| Crystal | Space group | System | Functional | Calculated smallest direct gap [eV] | lab value |
|---|---|---|---|---|---|
| wurtzite ZnTe | P63mc | - | evGW0@r²SCAN | 2.616 | ZnTe (P63mc): band gap = 2.3 eV (nanostructure, micro-photoluminescence of single nanowires at room temperature) |
| Ga2S2Te | I41md | +1.5% uniaxial strain along [100] | WC | 2.060 | - |
| BiInO3 | Pna21 | -1.2% biaxial strain in the (001) plane | DD-r²SCANH | 4.897 | - |
| stannite Ag2CdSnSe4 | - | - | HSE06 | 0.775 | - |